First-principles data

According to LDA, orthorhombic Ta3W2N5 (Amm2, orthorhombic) (in the Ta3Nb2N5 lattice) has a density of states within about 0.2 eV of the Fermi level of 0.358 states/eV per atom.

At the GW (G₀W₀@PBE) level, rocksalt AlN shows a calculated smallest direct gap of 7.124 eV. Experiment gives AlN (F-43m) a smallest direct gap of 5.93 eV (film, spectroscopic ellipsometry).

At the CHGNet 0.3.0 (machine-learned potential) level, rhombohedral ordered Ge0.125Si0.875 (R3m, rhombohedral) (+2% (0001) biaxial strain) shows an energy relative to the unstrained cell of 4.787 meV/atom and a mean in-plane stress, positive in tension of 1.543 GPa.

According to PBEsol, monoclinic NbWTi2O8 (Cm, monoclinic) (-0.5% (001) biaxial strain) has a density of states within about 0.4 eV of the Fermi level of 0.232 states/eV per atom, an energy relative to the unstrained cell of 0.973 meV/atom and a mean in-plane stress, positive in tension of -2.293 GPa.

According to PBE+D3(BJ), hexagonal NbPCl (P-6m2, hexagonal) has a volume of 18.4 Å³ per atom.

At the rigid-ion Morse (force field) level, cubic Ba2TiSnO6 (Fm-3m, cubic) (at 3 GPa) shows a volume of 13.2 Å³ per atom.

According to PBE, c-BP (+0.8% (001) biaxial strain) (remark: without LO-TO splitting) has a top optical phonon of 790 cm⁻¹. When unstrained BP (zinc blende, F-43m) is measured, the highest zone-centre phonon is 794 cm⁻¹ (300 K, Raman scattering).

According to mBJ, tetragonal CuTlSn2P4 (I-4, tetragonal) has a calculated smallest direct gap of 0.435 eV.

At the PBE+D3 level, orthorhombic Al2AsSbO8 (P222, orthorhombic) (in the Al2AsPO8 lattice) shows a hole mass (harmonic mean over directions) of 3.699 m_e.

At the PET-OMAD-S+D3(BJ) (machine-learned potential) level, monoclinic Sr6Ru2ZnO12 (C2/m, monoclinic) (+2.4% (001) biaxial strain) shows an energy relative to the unstrained cell of 10.04 meV/atom and a mean in-plane stress, positive in tension of 4.786 GPa.

At the PBEsol level, trigonal In2AgF3 (P-3m1, trigonal) shows an energy of formation of -1.29 eV per atom.

According to PBEsol, cubic ordered Sr0.25Ca0.75F2 (Pm-3m, cubic) (uniaxial strain ∥ [111]: +1%) (remark: without LO-TO splitting) has a top optical phonon of 391 cm⁻¹.

According to PBEsol, hexagonal HfWN2 (P-6m2, hexagonal) (uniaxial strain ∥ [0001]: +1.2%) has a lattice constant a of 2.913 Å, a lattice constant c of 5.922 Å, a density of 14.90 g/cm³, a mean distance to the nearest neighbour of 2.195 Å, a shortest distance from W to its first shell of neighbours of 2.147 Å and a longest distance from W to its first shell of neighbours of 2.147 Å.

At the MACE-MPA-0+D3(BJ) (machine-learned potential) level, CrNbF6 (I4/mmm) (+4.5% biaxial strain in the (001) plane) shows an energy relative to the unstrained cell of 10.73 meV/atom and a mean in-plane stress, positive in tension of 2.460 GPa.

At the PBE level, hexagonal TiSiO4 (P63, hexagonal) shows a mean electron mass of 2.82 electron masses.

At the PBE level, K4Cd2CS2 (P4/mmm) shows a density of states within about 0.2 eV of the Fermi level of 0.511 states/eV per atom.